DFT results

Task: estimate the PBE result for the In2RuLi (1 1 0) surface (Fm-3m) (11.4 Å film).
Answer: density of states within about 0.2 eV of the Fermi level 0.558 states/eV per atom

Q: What does PBEsol give for PtSi4 (P4/nbm) (remark: doubtful)?
A: The density of states within about 0.2 eV of the Fermi level is 0.294 states/eV per atom.

Task: estimate the WC result for a (100)-oriented slab of MoWTa (about 8 Å thick (on the ordered crystal's own axes)).
Answer: density of states within about 0.2 eV of the Fermi level 0.981 states/eV per atom

Q: What does PBEsol give for the CoThSi3 (1 0 0) surface (I4mm) (8.3 Å film)?
A: The density of states within about 0.2 eV of the Fermi level is 0.382 states/eV per atom.

Q: What does PBEsol give for a (100)-oriented slab of Ni3Fe2 (about 7 Å thick ({211} on the underlying cubic axes), with Pt for the outermost Fe)?
A: The density of states within about 0.2 eV of the Fermi level is 1.160 states/eV per atom, the spin polarisation near the Fermi level is -50.87 % and the largest spin moment on one atom is 2.645 μB.

Q: What does revPBE give for the RuMo (11-20) surface (P-6m2) (9.6 Å film)?
A: The density of states within about 0.2 eV of the Fermi level is 1.024 states/eV per atom.

Task: estimate the BLYP result for the FeB-type TiSi (1 0 0) surface (12.9 Å film).
Answer: density of states within about 0.2 eV of the Fermi level 0.587 states/eV per atom

Q: What does PBEsol give for the SnMgAs2 (11-20) surface (R3m) (6.4 Å film) (remark: doubtful)?
A: The density of states within about 0.2 eV of the Fermi level is 0.284 states/eV per atom.

Q: What does PBEsol give for a (111)-oriented slab of PtFe3 (about 9 Å thick, with Ni for the outermost Fe)?
A: The density of states within about 0.2 eV of the Fermi level is 0.984 states/eV per atom, the spin polarisation near the Fermi level is -72.24 % and the largest spin moment on one atom is 2.915 μB.

Q: What does PBE give for SrCa5 (C2/m)?
A: The density of states within about 0.2 eV of the Fermi level is 1.283 states/eV per atom.

Q: What does PBE give for the (001) surface of TiAl2 (I41/amd) (12.0 Å film)?
A: The density of states within about 0.2 eV of the Fermi level is 0.489 states/eV per atom.

Task: estimate the PBEsol result for Cu2GaBi (P-6m2).
Answer: density of states within about 0.2 eV of the Fermi level 0.325 states/eV per atom and mean Fermi velocity 10.53 10⁵ m/s

Q: What does LDA give for a free-standing 2D crystal of MoWNbS6 (Cm) (2 layers)?
A: The density of states within about 0.2 eV of the Fermi level is 0.389 states/eV per atom.

Task: estimate the PBE result for TiHfS2Se2 (Pm) (remark: doubtful).
Answer: density of states within about 0.2 eV of the Fermi level 0.126 states/eV per atom

Q: What does PBE give for rock salt BiLu?
A: The density of states within about 0.2 eV of the Fermi level is 0.145 states/eV per atom.

Task: estimate the r2SCAN+D3(BJ) result for the (110) surface of CeTe (Pm-3m) (10.6 Å film).
Answer: density of states within about 0.2 eV of the Fermi level 1.143 states/eV per atom, spin polarisation near the Fermi level 79.53 % and largest spin moment on one atom 1.447 μB

Task: estimate the r²SCAN result for the InAgNi (11-20) surface (P3m1) (6.6 Å film).
Answer: density of states within about 0.2 eV of the Fermi level 0.562 states/eV per atom

Q: What does LDA give for the Pt2GeSi (0 1 0) surface (P21/m) (3.6 Å film)?
A: The density of states within about 0.2 eV of the Fermi level is 0.620 states/eV per atom.

Task: estimate the r²SCAN result for the (110) surface of NbW (Cmme) (9.2 Å film).
Answer: density of states within about 0.2 eV of the Fermi level 0.920 states/eV per atom

Q: What does PBEsol give for the (10-10) surface of HfMnGe (P-62m) (17.0 Å film)?
A: The density of states within about 0.2 eV of the Fermi level is 0.889 states/eV per atom, the spin polarisation near the Fermi level is -33.89 % and the largest spin moment on one atom is 2.753 μB.

Q: What does PBEsol give for the orthorhombic NiGe (1 0 0) surface (Pnma) (5.3 Å film)?
A: The density of states within about 0.2 eV of the Fermi level is 0.628 states/eV per atom.

Task: estimate the RPBE result for Co (Fm-3m).
Answer: density of states within about 0.2 eV of the Fermi level 1.144 states/eV per atom, mean Fermi velocity 3.778 10⁵ m/s, spin polarisation near the Fermi level -74.44 % and largest spin moment on one atom 1.630 μB
When Co (cubic close-packed (fcc), nanocrystalline, Fm-3m) is measured, the ordered moment is 1.8 μB (film, 21.6 nm, for Co, 300 K, SQUID magnetometry).

Q: What does PBEsol give for a (111)-oriented slab of In3Y (about 11 Å thick, with Pb for the outermost In) (remark: doubtful)?
A: The density of states within about 0.2 eV of the Fermi level is 0.473 states/eV per atom.

Q: What does LDA give for the BiRb3 (0001) surface (P63/mmc) (17.4 Å film)?
A: The density of states within about 0.2 eV of the Fermi level is 0.157 states/eV per atom.